Computed values

1. Ta3Ni2 in I4/mmm: EAM (force field) volume 15 Å³ per atom
2. CuAu3InSb in R3m: LDA (remark: doubtful: it includes the strain energy of another functional's geometry) formation energy 0.0 eV per atom
3. Ca2Pt6Si3 in P31m: HISS density of states within about 0.4 eV of the Fermi level 0.279 states/eV per atom
4. Pd4Se5S3 in R3: r2SCAN density of states within about 0.4 eV of the Fermi level 0.571 states/eV per atom
5. TiMoSe3Te in P3m1: HSE12s density of states within about 0.4 eV of the Fermi level 0.221 states/eV per atom
6. CoAg3Ti2Al2 in C222: LDA density of states within about 0.4 eV of the Fermi level 0.673 states/eV per atom
7. Ca2MgRh4As3 in P-4m2, P_As (4-fold site), 1 in 12: r2SCAN lattice constant a 4.001 Å, lattice constant c 11.06 Å, mean distance from the doped site to its 4 nearest neighbours 2.308 Å, change in volume per atom -0.710 %
8. Ga5Al3Se5S3 in P3m1, I_S (site 2 of 3), 11.1% I: rev-vdW-DF2 calculated widest gap near the Fermi level 0.864 eV, calculated gap between filled and empty levels 0.000 eV
9. Nb2CrMn in Fm-3m: MGGAC calculated band gap 0.0 eV
10. RhPO5 in C2/c: r2SCAN density of states within about 0.4 eV of the Fermi level 0.378 states/eV per atom, spin polarisation near the Fermi level -27.82 %, largest spin moment on one atom 0.558 μB
11. MoCrPt14 in P4/mmm, neutral V_Pt (site 4 of 5), 32-atom cell, from the pure elements: PET-OMat-S (machine-learned potential) formation energy 1.2 eV
12. CeTiGe(001) surface in P4/nmm, 15.5 Å film: LDA calculated band gap 0.0 eV; vs expt.: bulk CeTiGe (P4/nmm): band gap 0 eV (a metal, no gap)
13. Ti2IrGe2 in C2/m: HSE06 density of states within about 0.4 eV of the Fermi level 0.412 states/eV per atom
14. Ti4AuSiN2 in P-6m2, neutral N_Si, 32-atom cell: r2SCAN mean outward shift of the defect site's first shell of neighbours -0.026 Å, largest shift of a host atom 0.102 Å
15. BaGa4O7 in Pmn2_1, Cd_Ga (site 1 of 2), 1 in 16: r2SCAN net spin moment of the cell 1 μB, largest spin moment on one atom 0.472 μB
16. Co3Zn in P-6m2, neutral V_Zn, 36-atom cell: PBEsol (remark: doubtful) net spin moment of the cell 38.65 μB
17. Ir2Rh3 in P21/m: PET-OMAD-S (machine-learned potential) (remark: without LO-TO splitting) highest zone-center phonon 225 cm⁻¹
18. YSc2Pd4In in R-3m, La_Y, 1 in 4: HISS density of states within about 0.4 eV of the Fermi level 0.442 states/eV per atom
19. MgAl2O4 in I41/amd, Au substituting for Al, 1 in 8: HSE06 lattice constant a 5.834 Å, lattice constant c 8.106 Å, mean distance from the doped site to its 6 nearest neighbours 2.150 Å, change in volume per atom 4.555 %
20. Au2CuSn3 in Cmcm: r2SCAN+SOC (remark: doubtful: it includes the strain energy of another functional's geometry) formation energy -0.1 eV per atom
21. LaIr2GeSi in I4mm, (100) surface, 8.3 Å film: HISS work function 4.2 eV
22. YMoN3(010) surface in P2_1/m, 3.6 Å film: r2SCAN electron affinity 2.7 eV
23. Sr2IrInO6 in C2/m: mBEEF density of states within about 0.4 eV of the Fermi level 0.368 states/eV per atom, spin polarisation near the Fermi level -81.21 %, largest spin moment on one atom 1.121 μB
24. YLu2ScO6 in R3, neutral V_Lu (site 1 of 2), 30-atom cell, from the pure elements: r2SCAN+D3(BJ)-ATM formation energy 14.3 eV